Q: What does HSE03 give for Cr3SnO8 (C2/m)?
A: The magnetic moment is 0.5 μB per atom.

Q: What does DFT-LDA give for 1T-titanium diselenide (+0.8% isotropic strain within the (0001) plane) (remark: without LO-TO splitting)?
A: The highest Γ-point phonon frequency is 301 cm^-1.

Task: estimate the SevenNet-l3i5 (machine-learned potential) result for MgZnSi2O6 (R3).
Answer: ΔEf -2.4 eV/atom

Task: estimate the DFT (PBEsol) result for Cu2InScO4 (P2/m).
Answer: density 5.521 g/cm3, average nearest-neighbor distance 1.902 Å, cell length a 5.664 Å, unit cell dimension b 3.258 Å, c-axis lattice parameter 6.010 Å and conventional-cell β 107.9 °

Q: What does PET-OMat-S (machine-learned potential) give for NiGe (P63/mmc)?
A: The ΔE relative to Pnma is 22.71 meV per atom.

Task: estimate the rev-vdW-DF2 result for MoO3 (Cmcm) (-1.2% uniaxial strain along [001]).
Answer: E_strain 1.442 meV per atom and uniaxial stress σ (positive in tension) -3.018 GPa

Q: What does DFT (PBEsol) give for Cr3MnSe4 (P2/m) (uniaxial strain ∥ [100]: +3.6%)?
A: The first-shell Se bond distance (max.) is 2.585 Å and the ⟨ε⊥⟩ is -1.327 %.

Task: estimate the DFT (PBE) result for cubic aluminum nitride (F-43m).
Answer: V/N 11 Å³ per atom
Experimentally, AlN (P63mc) has a volume of 10.43 Å³/atom (diffraction).

Task: estimate the DFT (PBE) result for rock-salt titanium nitride (+1% isotropic strain within the (110) plane).
Answer: near-Fermi-level density of states (DOS, window half-width ≈ 0.2 eV) 0.436 states/eV per atom, Fermi velocity averaged over the Fermi surface 6.855 10⁵ m/s, E_strain 3.372 meV per atom and mean in-plane normal stress in the tension-positive convention 5.585 GPa

Q: What does hybrid DFT (HSE06) give for Ge4S2SeTe (Pm) (Pm order with 22% unlike pairs)?
A: The calculated band gap is 0.9 eV.

Q: What does DFT-LDA give for Ag2PbSnS4 (C2/m)?
A: The near-Fermi-level density of states (DOS, window half-width ≈ 0.2 eV) is 0.219 states/eV per atom.

Task: estimate the PBE+D3 result for CdHgSe2 (P3m1).
Answer: V/N 29 Å³ per atom

Task: estimate the DFT-LDA result for a two-dimensional structure of NbWReS6 (biaxial strain ε∥ = +3.6%).
Answer: EA 5.2 eV

Q: What does PBE+U give for Bi2Mn2O7 (C2/m)?
A: The magnetic moment is 0.8 μB per atom.

Q: What does DFT (PBEsol) give for SrZn2Ge2 (I4/mmm) (uniaxial strain ∥ [100]: -2%)?
A: The calculated band gap is 0.0 eV.
Experimentally, unstrained SrZn2Ge2 (I4/mmm) has a band gap of 0 eV (metallic, no gap).

Q: What does DFT (r2SCAN) give for rock-salt TaC (Fm-3m) (remark: without LO-TO splitting)?
A: The highest Γ-point phonon frequency is 534 cm^-1.

Q: What does DFT (PBE) give for ZrHf3O8 (C222)?
A: The me* is 0.62 m0.

Task: estimate the DFT (r2SCAN) result for L12 Ni3Pt.
Answer: bulk modulus B 227 GPa

Q: What does DFT (PBEsol) give for Ga2NP (P3m1)?
A: The density is 4.934 g/cm3, the average nearest-neighbor distance is 2.064 Å, the cell length a is 3.503 Å, the c-axis lattice parameter is 5.841 Å and the average distance from the Ga site to its first coordination shell is 2.059 Å.

Task: estimate the DFT (PBEsol) result for ordered Ge0.25Sn0.75C (R3m).
Answer: V/N 15 Å³ per atom

Task: estimate the EDIP (force field) result for 10H-silicon carbide (P3m1) (uniaxial strain ∥ [0001]: -2.4%).
Answer: E_strain 7.670 meV per atom and uniaxial stress σ (positive in tension) -9.839 GPa

Task: estimate the vdW-DF-cx result for Ge5Si7 (P3m1).
Answer: calculated Eg (direct) 0.342 eV

Q: What does GW (G0W0 from PBE) give for hexagonal La2O3 (P-3m1) (+3% biaxial strain in the (0001) plane)?
A: The calculated Eg (direct) is 5.395 eV.
As measured, La2O3 (C-form, Ia-3) has an optical gap of 5.6 eV (film, onset of strong absorption, UV absorption edge).

Task: estimate the DFT (PBE) result for InGaAsSb (R3m).
Answer: ΔEf -0.2 eV/atom

Task: estimate the MACE-MPA-0 (machine-learned potential) result for ZnB4In (Pmmm) (remark: doubtful: it relaxed to a cell whose proportions differ from the given one's by over 8%).
Answer: ΔEf 0.5 eV/atom

Q: What does DFT (PBEsol) give for CaPd5 (P6/mmm)?
A: The V/N is 17 Å³ per atom.
Measurements on CaPd5 (P6/mmm) find a volume of 16.15 Å³/atom (diffraction).

Task: estimate the DFT (PBE) result for aluminum tantalate (AlTaO4) (Cmmm) (+2% isotropic strain within the (100) plane).
Answer: E_strain 13.57 meV per atom and mean in-plane normal stress in the tension-positive convention 10.16 GPa

Q: What does PET-OMat-S+D3(BJ) (machine-learned potential) give for CdI2-type hafnium diselenide (-0.5% isotropic strain within the (0001) plane) (remark: without LO-TO splitting)?
A: The highest Γ-point phonon frequency is 223 cm^-1.

Q: What does PBEsol+D3 give for AlB3N4 (Imm2) (pressurized to 2 GPa)?
A: The calculated Eg (direct) is 2.941 eV.

Q: What does WC give for Ta2MoLi (Fm-3m) (constrained to the Ta2MoZn lattice)?
A: The DOS at EF is 0.829 states/eV per atom.

Q: What does PBE+D3(BJ) give for ordered SnS1.25Se0.75 (P3m1) (constrained to the W4S5Se3 lattice)?
A: The average nearest-neighbor distance is 2.578 Å and the ⟨d⟩ from the Sn site to its 6 NNs is 2.699 Å.

Q: What does DFT (PBEsol) give for KAgH2S2 (P-4m2) (pressurized to 8 GPa)?
A: The cell length a is 5.049 Å, the c-axis lattice parameter is 3.413 Å, the density is 4.067 g/cm3, the average nearest-neighbor distance is 1.802 Å and the ⟨d⟩ from the Ag site to its 8 NNs is 2.727 Å.